First-principles data

ordered Sr0.5Ca0.5Cl2 (space group Cmmm, no. 65) / r²SCAN / static dielectric constant: 6.5
Cs2TeBr3Cl3 (space group Cm) / r²SCAN / static dielectric constant: 7.3
monoclinic wolframite scandium orthoniobate, ε_biax = +2% in the (001) plane / PBEsol / static dielectric constant: 27.1
CdAl2S4 (space group I-4), on the lattice of CdAl2Se4 / PBEsol / static dielectric constant: 8.6
ordered KSe0.25S0.75 (space group P3m1, no. 156) / r2SCAN+D3(BJ) / static dielectric constant: 6.1
tetragonal scheelite BiVO4 (space group I41/a), -3% biaxial strain in the (110) plane / PBEsol / static dielectric constant: 43.2 [lab value: unstrained BiVO4 (C2/c): static permittivity 68 (polycrystal, microwave measurement at 5 GHz)]
NaLi2AgI4 (space group I-42m), -1.5% uniaxial strain along [110] / r²SCAN / static dielectric constant: 5.0
NbO6ScSr2 (space group Fm-3m, no. 225), at the lattice parameters of Sr2AlNbO6 / r²SCAN (remark: doubtful: two programs disagree under PBEsol) / static dielectric constant: 52.5
YSc2In2N5 (space group R-3m) / PBEsol / static dielectric constant: 45.3
HfMgO6ScY (space group R3, no. 146), (0001) plane strained biaxially by -3.6%, remaining dimensions unchanged / r²SCAN / static dielectric constant: 13.7
α-PbO2-type stannic oxide / PBEsol (remark: doubtful) / static dielectric constant: 13.0 [lab value: SnO2 (P42/mnm): static permittivity 9 (ceramic)]
AlIn2N4Sc (space group R-3m, no. 166) / PBEsol / static dielectric constant: 38.0
Al2N4SiZn (space group I-42m, no. 121) / PBEsol / static dielectric constant: 9.0
AlNaSe3SnTe (space group P1, no. 1), under an applied pressure of 2 GPa / r²SCAN / static dielectric constant: 8.6
AgCNS (space group R3m, no. 160) / r²SCAN / static dielectric constant: 6.3
F5GaK2 (space group P4/mmm, no. 123) / r²SCAN / static dielectric constant: 6.1